Simulation summary

| formula | space group | system | functional | remark | result | measured |
|---|---|---|---|---|---|---|
| Cl6 Cr1 In1 Sc1 | C2 | - | r2SCAN + SOC | - | Cr orbital magnetic moment (spin quantization axis along b) -0.008 μB | - |
| Sc4P2Se | R-3m | - | DFT-r2SCAN | - | main component Vzz of the EFG tensor at P 0.53 ×10²¹ V/m²; EFG asymmetry parameter η at the P site 0.00; main component Vzz of the EFG tensor at Se 2.40 ×10²¹ V/m²; EFG asymmetry parameter η at the Se site 0.00 | - |
| bcc rubidium | - | - | PBE+D3 | - | bulk modulus K 3 GPa | bulk modulus 2.5 GPa (bcc) |
| marcasite-type osmium diantimonide | - | - | OFR2 | - | ΔEf -0.05 eV/atom | formation enthalpy -22.2 kJ/mol, or -0.0767 eV/atom (powder, high-temperature direct synthesis calorimetry) |
| Au2 Cu5 Zn4 | C2/m | - | DFT-r2SCAN | - | main component Vzz of the EFG tensor at Au 5.74 ×10²¹ V/m²; EFG asymmetry parameter η at the Au site 0.88; absolute value of the nuclear quadrupole coupling constant of gold 75.9 MHz; maximum gold nuclear quadrupole resonance (NQR) frequency 42.6 MHz | - |
| Fe1 Mo2 O10 | P1̄ | - | r2SCAN+rVV10 | - | main component Vzz of the EFG tensor at Fe -5.61 ×10²¹ V/m²; EFG asymmetry parameter η at the Fe site 0.51 | - |
| Ge1 Ru2 V1 | P4/mmm | - | r2SCAN + SOC | - | magnetocrystalline anisotropy coefficient -0.56 MJ/m³; MCA energy -0.19 meV per magnetic atom | - |
| Al2 Eu1 S2 Se2 | Cccm | - | r2SCAN + SOC | - | magnetocrystalline anisotropy coefficient 0.34 MJ/m³; MCA energy 0.36 meV per magnetic atom | - |
| Ir2 Sr1 Ti2 | I4/mmm | Mössbauer hyperfine parameters of 193Ir | DFT-r2SCAN | - | Ir quadrupole splitting -5.32 mm/s; main component Vzz of the EFG tensor at Ir -34.5 ×10²¹ V/m²; EFG asymmetry parameter η at the Ir site 0.00 | - |
| Al1 In2 N3 | Cmc2₁ | O_N, 8b position, fractional coordinates 0.15, 0.18, 0.6, equilibrated with the material's decomposition products | r2SCAN with HSE06 band edges | further charges may be stable | formation energy (EF = Eg/2) -0.37 eV | - |
| WSe2 on PbI2 | - | - | HSE06 with a spin-orbit shift | - | calculated band gap Eg of PbI₂ 2.450 eV; calculated band gap Eg of WSe₂ 1.720 eV | - |
| CaLa2IrO6 | P21/c | - | DFT-r2SCAN | - | main component Vzz of the EFG tensor at Ir -33.4 ×10²¹ V/m²; EFG asymmetry parameter η at the Ir site 0.18; absolute value of the nuclear quadrupole coupling constant of iridium 660 MHz; maximum iridium nuclear quadrupole resonance (NQR) frequency 332 MHz | - |
| Ba4Ir6O19 | I23 | - | DFT-r2SCAN | - | main component Vzz of the EFG tensor at Ba 0.66 ×10²¹ V/m²; EFG asymmetry parameter η at the Ba site 0.25; absolute value of the nuclear quadrupole coupling constant of barium 3.75 MHz; maximum barium nuclear quadrupole resonance (NQR) frequency 1.89 MHz; main component Vzz of the EFG tensor at Ir -21.5 ×10²¹ V/m²; EFG asymmetry parameter η at the Ir site 0.41 | - |
| Mn2CoIr | I-4m2 | - | DFT-r2SCAN | - | main component Vzz of the EFG tensor at Ir 5.19 ×10²¹ V/m²; EFG asymmetry parameter η at the Ir site 0.00 | - |
| Ga2 Ru4 Sc1 Zn1 | P4/mmm | - | r2SCAN + SOC | - | orbital moment of Ru for c-axis magnetisation 0.054 μB; m_orb(Ru) for M ∥ a 0.056 μB | - |
| glassy Ta₆₄Ca₁₆Fe₁₁Au₉ | - | - | DFT-r2SCAN | a learned potential made the glass; the density missed its lab check | mean coordination by solid-angle shells 12.263; mean bond length by solid-angle shells 3.033 Å | - |
| Cu1 Mg30 O32 Sn1 | P4/mmm | - | DFT-r2SCAN | - | calculated band gap in the presence of spin-orbit coupling 0.21 eV | - |
| CoAs2 | P21/c | - | GW (G0W0 from HSE06) | - | calculated direct gap Eg^dir 0.57 eV; calculated band gap in the presence of spin-orbit coupling 0.44 eV; calculated smallest same-k valence-to-conduction gap with SOC 0.57 eV | band gap 0.35 eV (thermal gap, approximate) |
| cubic SrTiO3 | Pm-3m | Fe on Sr's site, in the growth that favours it most | r2SCAN with HSE06 band edges | The perfect crystal gains by a distortion that a defect or a carrier set off in another calculation, so it is probably unstable at 0 K, and these numbers are for the undistorted form | defect formation energy at the valence band maximum (q = +2) -2.27 eV; defect formation energy at the valence band maximum (q = +1) -0.94 eV | - |
| Pd3 Rb2 S4 | Fmmm | p-type carriers | HSE06 + SOC | - | (PF/τ)_max (300 K) 12 ×10¹⁰ W/(m K² s); (PF/τ)_max (600 K) 16 ×10¹⁰ W/(m K² s); (PF/τ)_max (900 K) 15 ×10¹⁰ W/(m K² s) | - |
| Mn1 Nb1 P1 | Pnma | - | DFT-r2SCAN | - | antiferromagnetic ordering temperature 550 K; molecular-field ordering temperature 805 K; Weiss constant θ 155 K | Néel temperature 233 K |
| Au2 Hf1 Rh1 | Pmmn | Mössbauer hyperfine parameters of 197Au | DFT-r2SCAN | - | Au quadrupole splitting -0.39 mm/s; main component Vzz of the EFG tensor at Au -3.66 ×10²¹ V/m²; EFG asymmetry parameter η at the Au site 0.16 | - |
| Be2 Mg1 S3 | Cc | Mgᵢ, optimal growth conditions for forming the defect | r2SCAN with HSE06 band edges | further charges may be stable | formation energy (EF = Eg/2) 2.11 eV | - |
| potassium metaborate | R3̄c | 300 K | DFT-r2SCAN | - | lattice contribution to the thermal conductivity parallel to a 1.3 W/(m·K); phonon thermal conductivity along b 1.3 W/(m·K); LTC along the c-axis 0.98 W/(m·K) | - |